First-principles data

1. GaAl4P3As2 (Cm), neutral P-on-As antisite (next to 1 Al and 3 Ga), 30-atom cell: PBE+D3 calculated widest gap near the Fermi level 1.225 eV, calculated gap between filled and empty levels 1.225 eV
2. monoclinic TaSnS₃Se (Pm): DFT-PBE (remark: doubtful: it includes the strain energy of another functional's geometry) formation energy -0.63 eV/atom
3. tetragonal RbInS₂ (I4/mcm): AM05 calculated widest gap near the Fermi level 2.240 eV, calculated gap between filled and empty levels 2.240 eV
4. 2H-aluminum nitride (11-20) surface, film 6.2 angstroms in thickness: DFT-PBE ionization potential 5.82 eV [measured: AlN (P63mc): ionisation energy 9.5 eV (air-exposed epitaxial film, unchanged after sputter and anneal, synchrotron ARUPS)]
5. AgCuS (Cmcm): DFT-PBE (remark: doubtful: it includes the strain energy of another functional's geometry) formation energy -0.09 eV/atom
6. orthorhombic TiPd martensite (100) surface, film 11.5 angstroms in thickness: optB86b-vdW work function 4.34 eV
7. monoclinic Sn₂SSe₃ (P2₁/m), two-dimensional crystal, N = 2 layers: r2SCAN+D3(BJ) cleavage energy 0.30 J/m2
8. BiCuSeO (P4/nmm), (100) surface, 9.7 Å film: WC (remark: doubtful: it includes the strain energy of another functional's geometry) surface energy 0.55 J/m2
9. trigonal Ga₃AsSb₂ (P3m1), neutral interstitial Ga, 24-atom supercell: PW91 density of states within about 0.4 eV of the Fermi level 0.124 states/eV per atom
10. monoclinic Si₁₂CN₁₅ (Pm): HSE06@PBE calculated widest gap near the Fermi level 3.216 eV, calculated gap between filled and empty levels 1.894 eV, largest spin moment on one atom 0.224 μB
11. Hf3Ti3N4O6 (Cm), neutral Ti-on-Hf antisite (site 2 of 3), 48-atom cell: DFT-PBEsol mean outward shift of the defect site's first shell of neighbours -0.070 Å, largest shift of a host atom 0.083 Å
12. MnFe, (101) slab, film thickness ~8 Å, {111}-oriented with respect to the parent cubic axes: DFT-PBEsol (remark: doubtful) lattice constant a 2.425 Å, lattice constant b 4.200 Å, mean distance to the nearest neighbour 2.304 Å, height between the outermost atoms 5.810 Å
13. trigonal Sr₃ZrTi₂O₉ (P-3m1), neutral Zr-on-Ti antisite defect, 30-atom supercell: DFT (LDA) mean outward shift of the defect site's first shell of neighbours 0.087 Å, largest shift of a host atom 0.114 Å
14. monoclinic HfO2 (P21/c): PET-OMAD-S+D3(BJ) (machine-learned potential) volume 11.1 Å³/atom [measured: volume 11.53 Å³/atom (diffraction)]
15. orthorhombic Sn₄GeSi₃ (Pmm2): PBE0 calculated widest gap near the Fermi level 0.646 eV, calculated gap between filled and empty levels 0.646 eV
16. trigonal Ga₆PAs₅ (P3m1), In substituting for Ga (site 1 of 6), substitution level 1/18: DFT-r2SCAN substitution energy 0.15 eV